Ba2Fe3O8Y [P4/mmm]
functional: r2SCAN+U
rate of change of the top mode's frequency with pressure: 6.3 cm-1/GPa
Gruneisen parameter of the highest phonon mode: 1.28
lowest mode gamma of vibrations at 50 cm-1 or higher: 0.58
elastic bulk modulus: 139 GPa

ThIr3B2 [P6/mmm]
functional: r²SCAN
rate of change of the top mode's frequency with pressure: 5.4 cm-1/GPa
Gruneisen parameter of the highest phonon mode: 2.50
lowest mode gamma of vibrations at 50 cm-1 or higher: 1.43
elastic bulk modulus: 267 GPa

BiScS3 [R3c]
functional: r²SCAN
rate of change of the top mode's frequency with pressure: 6.6 cm-1/GPa
Gruneisen parameter of the highest phonon mode: 1.20
lowest mode gamma of vibrations at 50 cm-1 or higher: -0.08
elastic bulk modulus: 62 GPa

C40 chromium disilicide [P6222]
functional: r²SCAN
rate of change of the top mode's frequency with pressure: 3.4 cm-1/GPa
Gruneisen parameter of the highest phonon mode: 1.50
lowest mode gamma of vibrations at 50 cm-1 or higher: 0.55
elastic bulk modulus: 216 GPa
experiment: bulk modulus = 172 GPa (single crystal)

antiperovskite PPt3Sr
functional: r²SCAN
remark: In frozen waves, with the same functional and other k-points, the mode nearest to the one at 10 cm⁻¹ lies at 11i, so that frequency is doubtful
rate of change of the top mode's frequency with pressure: 5.0 cm-1/GPa
Gruneisen parameter of the highest phonon mode: 1.62
lowest mode gamma of vibrations at 50 cm-1 or higher: -0.5
elastic bulk modulus: 140 GPa

LaPdAu11 [C2/m]
functional: r²SCAN
rate of change of the top mode's frequency with pressure: 4.2 cm-1/GPa
Gruneisen parameter of the highest phonon mode: 2.65
lowest mode gamma of vibrations at 50 cm-1 or higher: 2.2
elastic bulk modulus: 129 GPa

triclinic perovskite bismuth nickel oxide
functional: r2SCAN+U
rate of change of the top mode's frequency with pressure: 2.5 cm-1/GPa
Gruneisen parameter of the highest phonon mode: 0.53
lowest mode gamma of vibrations at 50 cm-1 or higher: -2.1
elastic bulk modulus: 120 GPa

CuGe2MgO6 [C2/c]
functional: r²SCAN
rate of change of the top mode's frequency with pressure: 5.4 cm-1/GPa
Gruneisen parameter of the highest phonon mode: 0.63
elastic bulk modulus: 96 GPa

PbZrO4 [I41/a]
functional: r²SCAN
rate of change of the top mode's frequency with pressure: 4.2 cm-1/GPa
Gruneisen parameter of the highest phonon mode: 1.07
lowest mode gamma of vibrations at 50 cm-1 or higher: -0.05
elastic bulk modulus: 169 GPa

C3In2N6 [R-3c]
functional: r²SCAN
rate of change of the top mode's frequency with pressure: 10.8 cm-1/GPa
Gruneisen parameter of the highest phonon mode: 0.33
lowest mode gamma of vibrations at 50 cm-1 or higher: -4.1
elastic bulk modulus: 68 GPa

Ag3Ca5 [I4/mcm]
functional: r²SCAN
rate of change of the top mode's frequency with pressure: 7.6 cm-1/GPa
Gruneisen parameter of the highest phonon mode: 1.27
lowest mode gamma of vibrations at 50 cm-1 or higher: 0.1
elastic bulk modulus: 32 GPa

Cu2O2Sr [I41/amd]
functional: r²SCAN
rate of change of the top mode's frequency with pressure: 6.4 cm-1/GPa
Gruneisen parameter of the highest phonon mode: 0.79
lowest mode gamma of vibrations at 50 cm-1 or higher: -1.6
elastic bulk modulus: 76 GPa